DFT results

Q: What does MS1 give for the Ga_Co defect in manganese rhodium cobalt germanide MnRhCoGe in F-43m (25% Ga-doped)?
A: The density of states within about 0.4 eV of the Fermi level is 0.319 states/eV per atom, the spin polarisation near the Fermi level is 40.66 %, the net spin moment of the cell is 19.95 μB and the largest spin moment on one atom is 3.600 μB.

Task: estimate the PBEsol result for Pd substituting for V in zircon-type ScVO4 in I41/amd (1 in 8).
Answer: theoretical widest gap near the Fermi level 0.852 eV and theoretical gap between filled and empty levels 0.342 eV
In the lab, undoped ScVO4 (I41/amd) shows an optical gap of 3.49 eV (77 K, lowest band of the luminescence excitation spectrum).

Task: estimate the vdW-DF2 result for the V_O^0 defect in calcium ruthenium oxide CaRu2O6 in P-31m (supercell of 27 atoms) (remark: doubtful).
Answer: net spin moment of the cell 0.128 μB and largest spin moment on one atom 1.207 μB

Task: estimate the LDA result for the Nb_Ru^0 defect in NbRu2Fe intermetallic in Fm-3m (supercell of 32 atoms).
Answer: density of states within about 0.4 eV of the Fermi level 0.924 states/eV per atom, spin polarisation near the Fermi level -23.39 %, net spin moment of the cell 32.88 μB and largest spin moment on one atom 2.988 μB

Task: estimate the LDA result for the (010) surface plane of AsCoS in Pca2_1 (11.0-Å-thick slab).
Answer: electron affinity 4.8 eV

Task: estimate the PBEsol+DMFT result for the Cu_Mn defect in MnAu4Al2 intermetallic in I4/mmm (1-in-4 replacement).
Answer: largest lasting moment of a d shell in the paramagnet 3.452 μB and largest instantaneous moment of a d shell 3.604 μB

Q: What does SevenNet-0 (machine-learned potential) give for the (010) surface of MgHgZnTe3 in Cm (4.5 Å film)?
A: The surface energy is 0.1 J/m².

Task: estimate the SevenNet-0 (machine-learned potential) result for ZrNi6Pt2 intermetallic in Immm.
Answer: volume 13 Å³ per atom

Q: What does r2SCAN+rVV10 give for the Mo_Mn defect in TiMnRuAl intermetallic in F-43m (1-in-8 replacement) (remark: doubtful)?
A: The net spin moment of the cell is 22.33 μB.

Q: What does TM give for the Cr_Si defect in SrSi2-type BaSi2 (1-in-16 replacement)?
A: The largest spin moment on one atom is 3.665 μB.

Q: What does HSEsol give for the (10-10) surface plane of ordered Ba0.5Ca0.5F in R-3m (6.3-Å-thick slab)?
A: The work function is 2.4 eV.

Q: What does r2SCAN+D3(BJ)-ATM give for the Pt_Pd defect (site 2 of 4) in yttrium palladium telluride Y2Pd9Te in P4/mmm (1-in-36 replacement) (remark: doubtful: it includes the strain energy of another functional's geometry)?
A: The substitution energy is -0.3 eV.